Computed values

Q: What does SevenNet-0 (machine-learned potential) give for monoclinic ordered La3As1.5P0.5 (#8) (+1% strain applied along the [100] axis)?
A: The atomic volume is 32.7 Å³ per atom.

Q: What does GGA-PBEsol give for hexagonal Pt3Sb (#194) (lattice parameters set to Rh3Sb values)?
A: The electronic DOS in a window of about ±0.2 eV centered on the Fermi energy is 0.612 states/eV per atom.

Task: estimate the r2SCAN meta-GGA result for tetragonal Mg3CuZn2 (#123).
Answer: density 4.453 g cm⁻³, mean nearest-neighbour (NN) spacing 2.767 Å, lattice parameter along the a axis 3.118 Å, c 10.25 Å and average Cu-site bond length (8 nearest neighbors) 2.701 Å

Q: What does GGA-PBEsol give for tetragonal Zr4PdAg (#97) (remark: without LO-TO splitting)?
A: The maximum zone-center phonon frequency (no LO-TO splitting) is 251 cm⁻¹.

Task: estimate the r2SCAN meta-GGA result for orthorhombic RuGa2 (#70) (biaxial ε_∥ = +2%, (100) plane) (remark: without LO-TO splitting).
Answer: maximum zone-center phonon frequency (no LO-TO splitting) 273 cm⁻¹

Q: What does r²SCAN+D4+SOC give for monoclinic Rb2SeBr4I2 (#12)?
A: The atomic volume is 35.8 Å³ per atom.

Q: What does r2SCAN meta-GGA give for orthorhombic MgMn2Hg2Te5 (#44) (lattice parameters set to MgCd2Hg2Te5 values)?
A: The net magnetic moment μ is 1.00 Bohr magnetons per atom.

Q: What does HSE06 hybrid DFT give for monoclinic BaCaBiTaO6 (#8)?
A: The atomic volume is 14.9 Å³ per atom.

Q: What does N12-SX give for tetragonal Ba2CdWO6 (#87)?
A: The calculated min. direct gap is 5.015 eV.

Task: estimate the HISS+SOC result for rhombohedral SrCaCuGa (#160).
Answer: electronic DOS in a window of about ±0.2 eV centered on the Fermi energy 0.619 states/eV per atom and ⟨v_F⟩ 4.680 10⁵ m/s

Task: estimate the HSE06 hybrid DFT result for Al2B2P3Sb (R3m) (remark: doubtful: it includes the strain energy of another functional's geometry).
Answer: enthalpy of formation -0.23 eV per atom

Task: estimate the HSE06 hybrid DFT result for CuMn2InS4 (I-42m) (on the lattice of CuMn2InSe4).
Answer: lowest ω_opt(Γ) (< 0 if imaginary) 41.87 cm⁻¹

Q: What does PET-OMAD-S (machine-learned potential) give for trigonal In3AsSb2 (#156) (remark: without LO-TO splitting)?
A: The maximum zone-center phonon frequency (no LO-TO splitting) is 202 cm⁻¹.

Q: What does GGA-PBEsol give for antifluorite magnesium methanide (biaxial ε_∥ = +1.5%, (001) plane)?
A: The total energy per atom referenced to zero strain is 4.453 meV/atom and the average of the two in-plane principal stresses (tension taken as positive) is 4.012 GPa.

Task: estimate the r²SCAN+D3(BJ) result for Nb2O2IBr3 (P1) (+1% uniaxial strain along [010]) (remark: without LO-TO splitting).
Answer: maximum zone-center phonon frequency (no LO-TO splitting) 495 cm⁻¹

Task: estimate the DFT-LDA result for NaBrCl2 (R-3m).
Answer: CBM effective mass 0.74 m_e

Measurements on unstrained Ti3Cu4 (I4/mmm) find an ordered moment of 0.17 μB (single crystal, for Ti, 5 K, single-crystal neutron diffraction).
Task: estimate the GGA-PBEsol result for tetragonal Ti3Cu4 (#139) (+0.5% strain applied along the [001] axis).
Answer: electronic DOS in a window of about ±0.2 eV centered on the Fermi energy 0.534 states/eV per atom, spin polarisation near the Fermi level 2.91 %, maximum spin magnetic moment on a single atom 0.257 μ_B, total energy per atom referenced to zero strain 0.177 meV/atom and axial stress under uniaxial loading (tensile positive) 0.733 GPa

Task: estimate the DFT-LDA result for CsBrCl2 (R-3m) (remark: without LO-TO splitting).
Answer: maximum zone-center phonon frequency (no LO-TO splitting) 279 cm⁻¹

Q: What does PET-OMAD-S (machine-learned potential) give for monoclinic Al3P2As (#12) (remark: without LO-TO splitting)?
A: The maximum zone-center phonon frequency (no LO-TO splitting) is 443 cm⁻¹.

Q: What does optB86b-vdW give for Rh2AuZn3 (Cmmm)?
A: The atomic volume is 14.1 Å³ per atom.

Task: estimate the MACE-MPA-0 (machine-learned potential) result for tetragonal Mg3Sc2Ru (#123).
Answer: bulk modulus B_0 51 GPa

Q: What does DFT-LDA give for triclinic Mg2SnPbPAs3 (#1) (remark: doubtful: it includes the strain energy of another functional's geometry)?
A: The enthalpy of formation is -0.20 eV per atom.

Task: estimate the SevenNet-0 (machine-learned potential) result for rhombohedral Lu6WS12 (#148).
Answer: atomic volume 22.3 Å³ per atom

Task: estimate the PBEsol+SOC result for tetragonal Zr2RhHg (#123).
Answer: calculated VBM–CBM gap 0.00 eV